Simulation summary

Task: estimate the r2SCAN result for YPd4Cu2Si (space group R-3m) (+0.75% biaxial strain in the (0001) plane).
Answer: strain along the (0001) plane normal -0.869 %

Task: estimate the PET-OMat-S (machine-learned potential) result for rhombohedral NiTiO$_{3}$ (nickel(II) titanate) (space group R32) (R32 order with 75% unlike pairs).
Answer: volume 10.4 Å3/atom
In experiments on NiTiO3 (R-3), the volume is 10.11 Å³/atom (diffraction).

Q: What does LDA (VWN) give for cubic Fe$_{4}$IrTi (space group F-43m) (spins parallel)?
A: The net spin moment is 1.00 μB/atom.

Task: estimate the LDA result for orthorhombic AgCoF$_{4}$ (space group Cmmm).
Answer: highest spin moment of any atom 2.651 μ_B

Q: What does LDA give for hexagonal Al$_{3}$Co$_{2}$ (space group P6$_{3}$/mmc) (at 6 GPa)?
A: The mean density of states in a window of roughly ±0.2 eV centred on E$_{F}$ is 0.750 states/eV per atom.

Task: estimate the LAK result for tetragonal Al$_{2}$Be$_{8}$CoIr (space group P-4m2) (+1% uniaxial strain along [100]).
Answer: directionally averaged hole effective mass (harmonic mean) 0.295 m_e

Task: estimate the HSE06 result for orthorhombic CaCuO$_{2}$ (space group Cmmm) (-1.5% biaxial strain in the (010) plane).
Answer: volume 11.5 Å3/atom

Q: What does PBEsol give for AuSn (space group P4/mmm)?
A: The mean density of states in a window of roughly ±0.2 eV centred on E$_{F}$ is 0.431 states/eV per atom, the average Fermi velocity is 11.90 10⁵ m/s, the polycrystalline shear modulus in the Voigt-Reuss-Hill approximation is 5.99 GPa, the E$_{Hill}$ is 17.58 GPa, the elastic tensor component C$_{11}$ is 96.26 GPa and the elastic tensor component C$_{12}$ is 89.33 GPa.
Measurements on AuSn (δ, P63/mmc) find a Young's modulus of 71 GPa (polycrystal, resonance).

Task: estimate the PET-OMat-S (machine-learned potential) result for Zr6AgZn (space group Pm-3).
Answer: softest optical mode frequency at q = 0 (negative if unstable) 95.50 cm⁻¹

Q: What does PBEsol give for monoclinic As$_{2}$Ge$_{4}$K$_{4}$PSb (space group Cm)?
A: The volume is 27.4 Å3/atom.

Task: estimate the rVV10 result for C2H6Br5SeTa (space group Cmc21) (on the lattice of C2H6Cl5SeTa).
Answer: computed smallest direct gap 1.783 eV

Q: What does r2SCAN+rVV10 give for rhombohedral Pd$_{2}$RuSc$_{4}$Zn (space group R-3m)?
A: The mean density of states in a window of roughly ±0.2 eV centred on E$_{F}$ is 0.526 states/eV per atom.

Q: What does r2SCAN give for monoclinic Ge$_{2}$NiPd (space group P2$_{1}$/m) (-1.2% uniaxial strain along [001])?
A: The mean density of states in a window of roughly ±0.2 eV centred on E$_{F}$ is 0.315 states/eV per atom, the strain energy per atom is 0.810 meV/atom and the uniaxial normal stress (compression negative) is -1.515 GPa.

Task: estimate the HSE06+D3 result for CAsF5N2OTe2 (space group P21/c).
Answer: average Te-site bond length (2 nearest neighbors) 1.977 Å

Q: What does PBEsol give for tetragonal Ni$_{6}$PTi (space group P4/mmm)?
A: The softest optical mode frequency at q = 0 (negative if unstable) is 137.5 cm⁻¹.

Q: What does PBEsol give for TiRhCoGa (space group I-4m2)?
A: The ρ$_{calc}$ is 8.924 g/cc, the average distance from each atom to its closest neighbor is 2.565 Å, the lattice parameter a is 4.190 Å, the unit-cell edge length c is 5.922 Å and the average Ga-site bond length (8 nearest neighbors) is 2.565 Å.

Task: estimate the MS-B86bl result for tetragonal Au$_{4}$Ti (space group I4/m) (+1.5% uniaxial strain along [100]).
Answer: mean density of states in a window of roughly ±0.2 eV centred on E$_{F}$ 0.571 states/eV per atom

Task: estimate the r2SCAN result for tetragonal AlCuGa$_{4}$Te$_{8}$ (space group P-42m).
Answer: median photon energy of the optical transitions 3.890 eV

Task: estimate the PBEsol result for Al2Te3 (space group I41md).
Answer: formation energy from the elements -0.36 eV per atom
When Al2Te3 (phase not stated) is measured, the formation enthalpy is -78 kcal/mol (298 K, combustion microbomb calorimetry).

Task: estimate the OFR2 result for cubic TaTe$_{2}$ (tantalum ditelluride) (space group Pa-3) (remark: doubtful: it includes the strain energy of another functional's geometry).
Answer: energy difference ΔE with respect to the octahedral 1T phase 376.7 meV/atom

Q: What does rev-vdW-DF2 give for trigonal Se$_{10}$TiW$_{4}$ (space group P-3m1)?
A: The mean density of states in a window of roughly ±0.4 eV centred on E$_{F}$ is 0.455 states/eV per atom.

Task: estimate the r2SCAN result for trigonal Cu$_{2}$GeSb$_{2}$Sr (space group P-3m1) (-2% biaxial strain in the (0001) plane).
Answer: computed E$_{gap}$ 0.00 eV

Q: What does LDA give for Zr2FeN (space group P63/mmc)?
A: The volume is 13.9 Å3/atom.

Task: estimate the GFN1-xTB (tight binding) result for Ga5P3As2 (space group C2) (-3% biaxial strain in the (010) plane).
Answer: volume 22.3 Å3/atom